Computed values

r²SCAN+rVV10 gives NiAs₂S₄ [#12] a formation energy of -0.24 eV per atom.
DFT (r2SCAN) predicts that zinc aluminum selenide [#156] has a volume of 23.2 Å³ per atom. In the lab, ZnAl2Se4 (I-4) shows a volume of 23.58 Å³/atom (diffraction).
DFT (r2SCAN) predicts that Zr2SiN4 [Fddd] has a net magnetic moment of 0.00 μB per atom.
DFT (r2SCAN) predicts that Ni₂BaGe [#59] has a bulk modulus of 66 GPa.
DFT (r2SCAN) gives Zr₃Si [#82] a theoretical band gap of 0.00 eV. In experiments on Zr3Si (Ti3P type, P42/n), the band gap is 0 eV (a metal, no gap).
DFT (r2SCAN) gives Al₂ZnMn₂Mo₂B₂ [#65] a largest atomic moment of 3.46 μB, a magnetisation of 0.00 T, a size of the spin polarisation at Fermi level of 0.00 % and a lead of parallel spins over the best other order of -36 meV per magnetic atom.
diffusion Monte Carlo on cohesion (with LDA's fixed nodes) gives diboron trioxide-II a cohesive energy by diffusion Monte Carlo of 6.71 eV per atom. When B2O3 (phase not stated) is measured, the cohesive energy is 3145.7 kJ/mol, or 6.5206 eV per atom (298.15 K, enthalpy of atomisation at 298 K).
DFT (r2SCAN) gives Zn₄Ta₂N [#143] a formation energy of -0.37 eV per atom.
DFT (r2SCAN) gives BiGaZr₅ [#139] a net magnetic moment of 0.00 μB per atom.
DFT (r2SCAN) gives IrZrYO₆ [#13] a formation energy of -2.60 eV per atom.
DFT (r2SCAN) gives Cu₂RhSc [#11] a density of 8.09 g/cm³, an energy above competing phases of 54 meV/atom, a cohesive energy of 4.80 eV/atom and a states at Fermi level of 0.32 per eV per atom.
DFT (r2SCAN) predicts that CrNi2Ga2 [P4/nmm] has a largest atomic moment of 2.81 μB, a magnetisation of 0.01 T and a size of the spin polarisation at Fermi level of 1 %.